Computed values

Formula & Space group & Theory & Result & measured \\
\hline
RhInSn & Ima2 & MACE-MPA-0 (machine-learned potential) & transverse acoustic velocity vT in polycrystalline form 2.112 km/s; θD^el 258.5 K & - \\
ZrMoWO8 & P3m1 & HSE06+D3 & calculated bandgap energy 4.84 eV & - \\
NiAgCu2 & P2/m & PBEsol & density of states N(E) averaged over approximately EF ± 0.2 eV 0.539 states/eV per atom; average Fermi velocity 4.798 10⁵ m/s; VRH shear modulus G 56.34 GPa; Young's modulus (Voigt–Reuss–Hill average) 151.8 GPa; orientationally averaged unscreened plasma frequency 5.854 eV; ⟨ρλ⟩ (orientational average) 8.679 10⁻¹⁶ Ω m² & - \\
MoP & P-6m2 & HSE06 & volume per atom 14.1 Å³/atom & volume 14.35 Å³/atom (diffraction) \\